First-principles data

compound	symmetry	case	experiment	functional	result
pyrite-type PbO2	Pa-3	-	PbO2 (plattnerite, P42/mnm): density 9.6 g/cm³	DFT-PBEsol	lattice constant a 5.376 Å; density 10.23 g/cm³; mean distance to the nearest neighbour 2.195 Å; shortest distance between two atoms 2.195 Å
orthorhombic Au1 Ga2 In1 La1	#44	-	-	DFT-r2SCAN	lattice constant a 4.385 Å; lattice constant b 4.498 Å; lattice constant c 11.22 Å; density 8.853 g/cm³; mean distance to the nearest neighbour 2.723 Å; shortest distance between two atoms 2.482 Å
Ta2GaC MAX phase	P63/mmc	Pd substituting for Ta, 1 in 16	-	DFT-r2SCAN	lattice constant a 3.111 Å; lattice constant c 13.54 Å; mean distance from the doped site to its 3 nearest neighbours 2.440 Å; change in volume per atom 0.130 %
rhombohedral C5 Mo1 Si3 W1	#160	B(C) (next to 1 Mo and 3 Si), 1 out of 20	-	DFT-r2SCAN	lattice constant a 3.115 Å; lattice constant c 40.88 Å; mean distance from the doped site to its 4 nearest neighbours 1.987 Å; change in volume per atom 0.804 %
tetragonal La1 Ni1 O2	#123	Ag(Ni), 1 out of 8	-	DFT-r2SCAN	lattice constant a 3.974 Å; lattice constant c 3.389 Å; mean distance from the doped site to its 4 nearest neighbours 2.302 Å; change in volume per atom 1.819 %
tetragonal Al2 Cu1 Rh3	#123	Sn(Al), 1 out of 8	-	DFT-r2SCAN	lattice constant a 2.998 Å; lattice constant c 8.890 Å; mean distance from the doped site to its 14 nearest neighbours 2.794 Å; change in volume per atom 2.259 %
TiMo2NbSe8	Pmm2	Cl substituting for Se (next to 1 Mo and 2 Ti), 1 in 16	-	r2SCAN+rVV10	lattice constant a 3.369 Å; lattice constant b 12.86 Å; lattice constant c 5.888 Å; mean distance from the doped site to its 3 nearest neighbours 2.501 Å; change in volume per atom -0.413 %
trigonal S4 Se2 Ti3	#156	-	-	r2SCAN+D3(BJ)	lattice constant a 3.441 Å; lattice constant c 17.52 Å
orthorhombic Co1 Cr1 P1	#62	-	a = 5.765, b = 3.552, c = 6.682 Å (cell quoted from ICSD 622489, on the paper's own axes)	DFT-PBEsol	lattice constant a 5.619 Å; lattice constant b 3.485 Å; lattice constant c 6.562 Å
tetragonal Al2 B1 Ga1 N4	#82	Ge(Ga), 1 out of 5	-	DFT-r2SCAN	lattice constant a 4.241 Å; lattice constant c 8.338 Å; mean distance from the doped site to its 4 nearest neighbours 1.875 Å; change in volume per atom 0.046 %
tetragonal Fe1 Ni5 Pd1 Pt1	#123	Mn(Fe), 1 out of 4	-	DFT-PBEsol	lattice constant a 3.671 Å; lattice constant c 6.973 Å; mean distance from the doped site to its 12 nearest neighbours 2.509 Å; change in volume per atom 0.253 %
In3Se4	P-43m	-	-	DFT-PBEsol	lattice constant a 5.951 Å